Calculated properties

Formula, Space group, Case, Method, Remark, Result, experiment
CdSnSe2, P4mm, -, rev-vdW-DF2, -, Fermi-surface average of vF 4.194 10⁵ m/s, -
SnSrTi2O6, #123, -, revTPSS, doubtful: it includes the strain energy of another functional's geometry, formation energy per atom -2.7 eV/atom, -
Sr2NiWO6, #225, with the lattice vectors of Ba2NiWO6, DFT-PBEsol, -, net magnetization 0.2 Bohr magnetons per atom, -
α-CsPbI3, -, -, HSE06@PBE, -, calculated band gap Eg 1.7 eV, -
Hf4Se3S5, #8, "Cm-ordered, unlike-pair fraction 58%", PBE+D3(BJ), -, formation energy per atom -1.6 eV/atom, -
hcp Cu, -, -, DFT-PBEsol, -, bulk elastic modulus 168 GPa, Cu (Fm-3m): bulk modulus 142 GPa (isothermal)
BaCd2P2, P-3m1, -, GW (G0W0@PBE), -, calculated smallest direct gap 1.135 eV, "band gap 1.46 eV (powder, photoluminescence)"
CrB-type ZrPt, -, -, DFT-PBEsol, -, lattice parameter a 3.393 angstrom; b 10.31 angstrom; lattice parameter c 4.275 angstrom; density 12.72 g/cm3; mean NN distance 2.753 angstrom, -
MoSeTe, #187, strained +3% in shear between [11-20] and [0001], r2SCAN+rVV10, -, minimum optical phonon frequency ω_min at the Γ point (imaginary modes negative) 22.17 cm⁻¹, -
Al4AsPSb2, #1, -, PW91, doubtful: it includes the strain energy of another functional's geometry, formation energy per atom -0.4 eV/atom, -
KAlNb2O6, I-42m, -, SevenNet-0 (machine-learned potential), -, minimum optical phonon frequency ω_min at the Γ point (imaginary modes negative) -169.1 cm⁻¹, -
PtPdS4, -, "sheet, +1.5% biaxial strain in its plane", PBE0@PBE, -, calculated band gap Eg 2.4 eV, -
Bi3SbTe6, #160, +0.5% equibiaxial strain in (001), PBE+D3(BJ), -, strain energy 0.293 meV atom⁻¹; average in-plane stress (tensile positive) 0.301 GPa, -
V2O5, Cmmm, on the lattice of Ta2O5, revTPSS, -, DOS within ~0.2 eV of EF 0.337 states/eV per atom, -
LuRuB, P-62m, -2% biaxial strain in the (0001) plane, DFT-PBEsol, -, atomic volume 13 Å³/atom, -
LuAlO3, #161, -, DFT-PBE, doubtful, hole conductivity effective mass (directional harmonic mean) 0.885 mₑ, -
HfNbO4, #166, with the lattice vectors of HfTiO4, DFT-r2SCAN, -, DOS within ~0.2 eV of EF 0.956 states/eV per atom, -
Na4CoO3, Cc, -, PBE+U, -, atomic volume 15 Å³/atom, volume 14.67 Å³/atom (diffraction)
Sb2S3, #166, -, rVV10, -, atomic volume 25 Å³/atom, "Sb2S3 (Pnma): volume 24.22 Å³/atom (128 K, diffraction)"
Sn4SSe7, #156, -, PBE+D3(BJ), -, density 6.148 g/cm3; mean NN distance 2.786 angstrom; lattice parameter a 3.802 angstrom; lattice parameter c 22.86 angstrom; mean Sn-site bond distance (CN = 6) 2.795 angstrom, -
MgCd5S6, P3m1, -, DFT-r2SCAN, -, calculated smallest direct gap 1.829 eV, -
Ba2TiTaO6, P4/mmm, +2.25% shear strain between [100] and [001], DFT (LDA), -, DOS within ~0.2 eV of EF 0.228 states/eV per atom, -
CuZnS2, Pmc21, -, DFT-PBEsol, -, DOS within ~0.2 eV of EF 0.595 states/eV per atom, -
W2S3Se, -, freestanding sheet, DFT-PBEsol, -, mean NN distance 2.418 angstrom; thickness excluding van der Waals radii 3.291 angstrom; lattice parameter a 3.177 angstrom; b 5.497 angstrom; mean W-site bond distance (CN = 6) 2.431 angstrom, -